Q: What does HSE06 give for Ca2La2Pd2CuAg [Cm] (at 0.5 GPa)?
A: The DOS near E<sub>F</sub> (about ±0.2 eV) is 0.562 states/eV per atom.

Task: estimate the r2SCAN result for NiWAs<sub>2</sub> [P6<sub>3</sub>/mmc] (cell parameters taken from NiWP<sub>2</sub>).
Answer: DOS near E<sub>F</sub> (about ±0.2 eV) 0.232 states/eV per atom, Hill shear modulus 132.1 GPa, VRH Young's modulus 346.3 GPa, elastic stiffness constant C<sub>11</sub> 413.1 GPa, elastic stiffness constant C<sub>12</sub> 232.8 GPa and elastic stiffness constant C<sub>13</sub> 246.7 GPa

Q: What does SG4 give for Cd<sub>5</sub>Mg<sub>3</sub>S<sub>7</sub>Te [Cm]?
A: The ΔE<sub>f</sub> is -0.79 eV/atom.

Q: What does PBEsol give for LaZrAs2 [R-3m]?
A: The computed band gap E<sub>g</sub> is 0.00 eV.

Task: estimate the r2SCAN result for LaRhPdSbAs [P4/nmm] (-4.5% biaxial strain in the (001) plane).
Answer: V/N 19.9 Å^3/atom

Q: What does r²SCAN+D3(BJ) give for α-MoB<sub>2</sub> [P6/mmm] (-1.5% (11-20) biaxial strain)?
A: The V/N is 8.4 Å^3/atom.
In experiments on unstrained MoB2 (P6/mmm), the volume is 8.36 Å³/atom (diffraction).

Q: What does r2SCAN give for Zn<sub>3</sub>P<sub>2</sub>O<sub>8</sub> [P-1]?
A: The theoretical density is 4.409 g/cm3, the average nearest-neighbor distance ⟨d<sub>NN</sub>⟩ is 1.636 Å, the a is 4.938 Å, the b is 5.146 Å, the lattice parameter c is 6.500 Å and the ⟨d⟩ from the Zn site to its 4 NNs is 2.016 Å.
When Zn3P2O8 (monoclinic) is measured, the density is 4 g/cm³ (288 K).

Q: What does r2SCAN give for Be<sub>8</sub>HfTi<sub>3</sub> [Fmmm]?
A: The DOS near E<sub>F</sub> (about ±0.4 eV) is 0.567 states/eV per atom.

Task: estimate the PBEsol result for Co<sub>5</sub>Ru<sub>4</sub> [I4/mmm] (cell parameters taken from Co<sub>5</sub>Pt<sub>4</sub>).
Answer: magnetic moment per atom 0.57 μ_B/atom

Task: estimate the HSE06 result for Ir3Si2 [P-3m1] (+2% biaxial strain in the (0001) plane).
Answer: DOS near E<sub>F</sub> (about ±0.2 eV) 0.168 states/eV per atom

Q: What does PBEsol give for ZnSe [P6<sub>3</sub>mc] (cell parameters taken from ZnS)?
A: The effective mass of electrons is 0.12 m_e.
In the lab, unstrained ZnSe (F-43m) shows an electron mass of 0.16 m_e (298 K, density-of-states).

Q: What does PBEsol give for V2MoGe [Ama2]?
A: The DOS near E<sub>F</sub> (about ±0.2 eV) is 0.678 states/eV per atom.